rSCAN predicts that the (001) surface of rock-salt InN in Fm-3m (11.8 Å film) (remark: doubtful: it includes the strain energy of another functional's geometry) has a specific surface energy of 1.04 J m⁻².
rSCAN predicts that a Sn_Al center in Al3V3N8 (aluminum vanadium nitride) in R3 (1/6 substitution) has a maximum site-projected spin moment of 0.253 μB.
PBE gives a 2D sheet of BiSb3Se6 an ionization potential of 5.46 eV.
r2SCAN gives delafossite CuGaO2 in R-3m a volume per atom of 10.9 Å3/atom. As measured, it has a volume of 11.32 Å³/atom (diffraction).
r2SCAN predicts that the (100) surface plane of Sc4AlN5 (scandium aluminum nitride) in C2/m (4.5 Å thick film) has a WF of 3.55 eV.
RPBE gives the (101) surface plane of Ca4SiGe in P4/mmm (16.4 Å thick film) a theoretical bandgap of 0.62 eV.
RPBE+D3 predicts that BiSbSeTe2 in R3m has an elastic modulus C13 of 17.97 GPa, an elastic modulus C33 of 29.40 GPa, an elastic modulus C44 of 22.65 GPa and a ν_H of 0.229.
PBE predicts that YAl3F12 (yttrium aluminum fluoride) in Im-3m has an enthalpy of mixing ΔH_mix from the Pm-3m end members YF3 and AlF3 of 54.28 meV/atom.
PBEsol predicts that a neutral O vacancy (next to 1 Cd and 3 Zn) in MgCdZn4O6 in Pmm2 (24-atom cell, from the pure elements) has a defect formation energy of 3.33 eV.
LDA predicts that S substituting for Br in RbKBrI in R3m (1 in 7) has a lattice parameter a of 4.776 Å, a c of 23.20 Å, a mean distance between the dopant and its 6 nearest neighbours of 3.250 Å and a lattice volume change on a per-atom basis of -0.586 %.
r2SCAN gives a Mo_Re center in intermetallic TaRe in Cmmm (1/16 substitution) a density of states N(E) averaged over approximately E_F ± 0.4 eV of 0.487 states/eV per atom.
PBE gives the (11-20) surface of AuCuSn2 in P-3m1 (4.3 Å film) a WF of 4.39 eV.
PBEsol gives the (100) surface plane of LaSbTe in P4/nmm (10.9 Å thick film) a density of states N(E) averaged over approximately E_F ± 0.2 eV of 0.445 states/eV per atom.
PBE gives a Zn_Ga center in ScInGaN3 (scandium indium gallium nitride) in P3m1 (1/4 substitution) (remark: doubtful: it includes the strain energy of another functional's geometry) a substitutional energy of 1.42 eV.
SevenNet-0 (machine-learned potential) predicts that the (11-20) surface plane of Al2CTe in R3m (7.3 Å thick film) has a specific surface energy of 0.44 J m⁻².
PET-OMat-S (machine-learned potential) predicts that a neutral Pd interstitial in PdAu2 in I4/mmm (27-atom cell, Au-rich) has a defect formation energy of 5.46 eV.
revPBE+D3(BJ) predicts that the (0001) surface plane of K3P (potassium phosphide) in P6_3/mmc (10.1 Å thick film) has an ionization potential of 1.94 eV.
PBE gives a neutral v_Si center (site 3 of 6) in GeSi6C6Sn in Cm (42-atom supercell) an average outward displacement of the defect's nearest neighbors of 0.364 Å and a largest displacement magnitude among host-lattice atoms of 0.433 Å.
PBEsol gives the (11-20) surface plane of WC-type VN (8.1 Å thick film) a WF of 4.15 eV. As measured, VN (Fm-3m) has a work function of 3.56 eV.
LAK gives the (111) surface plane of antifluorite K2S (17.2 Å thick film) (remark: doubtful: it includes the strain energy of another functional's geometry) a specific surface energy of 0.23 J m⁻².
PBE+U gives CuInSn2O6 (copper indium tin oxide) in R3 a density of states N(E) averaged over approximately E_F ± 0.4 eV of 0.081 states/eV per atom.
vdW-DF predicts that a neutral Na-on-Sb antisite in NaAg2SbS4 in I-42m (32-atom cell) (remark: doubtful) has a total spin moment per cell of 4 μB and a maximum site-projected spin moment of 0.509 μB.
PBE+D3(BJ) predicts that TiVI6 (titanium vanadium iodide) in P-31m has a lattice parameter a of 6.968 Å and a c of 6.473 Å.
LDA gives BiSbSeSTe in P2/m a volume per atom of 27.4 Å3/atom.